AuRhO2 in No. 194, (10-10) surface, t_film = 13.3 Å by r²SCAN -> CBM depth below vacuum 4.80 eV
LuH2O2Cl in No. 62, phosphorus at the oxygen position (site 1 of 2), 1-in-16 replacement by DD-RSH-CAM -> computed occupied-unoccupied gap 2.992 eV, net spin magnetic moment per cell 1 μB
NbRh in No. 51, silver at the rhodium position (site 1 of 2), 1-in-12 replacement by rev-vdW-DF2 -> density of states within about 0.4 eV of the Fermi energy 0.875 states/eV per atom
MnRhPt6 in No. 139, neutral platinum vacancy (site 1 of 2), 32-site supercell by PBEsol+DMFT -> largest long-lived d-shell local moment in the paramagnetic state 4.041 μB, max. instantaneous d moment 4.130 μB
Ni5Si in No. 59 by r²SCAN -> length of lattice vector a 3.485 angstrom, b lattice parameter 7.345 angstrom, c-axis lattice parameter 4.895 angstrom
Pd2AgSn in No. 225, (110) surface, t_film = 6.8 Å by r²SCAN -> density of states within about 0.2 eV of the Fermi energy 0.460 states/eV per atom
perovskite barium metastannate by r²SCAN -> compression modulus 160 GPa; vs expt.: bulk modulus 145.8 GPa (polycrystal, 95% dense, ultrasonic pulse-echo)
Rb2Hg4ScAlTe8 in No. 16 by HSE06 -> E_mix (ref. RbHg2ScTe4 and RbHg2AlTe4, both I222) 2.314 meV per atom
Y3Ni2Si2 in No. 71, (100) surface, t_film = 4.0 Å by r²SCAN+rVV10 -> surface formation energy 1.68 J m-2
AuGa in Pnma, (110) surface, 6.2 Å film by SG4 -> vacuum work function 4.30 eV
Ta4IrCo in No. 124, (101) surface, t_film = 3.9 Å by GGA-PBEsol -> vacuum work function 4.28 eV
Sc2IrRhPt2Zn2 in No. 115 by vdW-DF-cx (remark: doubtful: it includes the strain energy of another functional's geometry) -> E_mix (ref. ScRhPtZn and ScIrPtZn, both F-43m) -1.016 meV per atom